We ran LDA on hexagonal BN (under an applied pressure of 1 GPa) and found that its volume per atom is 8.5 Å³/atom. In the lab, BN (P63/mmc) at ambient pressure shows a volume of 9.04 Å³/atom (diffraction). We ran PBE+D3(BJ) on Bi1 I1 Te1 (space group P2$_{1}$/c) and found that its volume per atom is 38.2 Å³/atom. When Ag3 Pd3 Sn2 (space group P4mm) (under an applied pressure of 10 GPa) is calculated with r²SCAN+D3(BJ), the volume per atom is 16.0 Å³/atom. We ran MACE-MPA-0+D3(BJ) (machine-learned potential) on Sc4HfZrO10 (space group Amm2) and found that its volume per atom is 13.6 Å³/atom.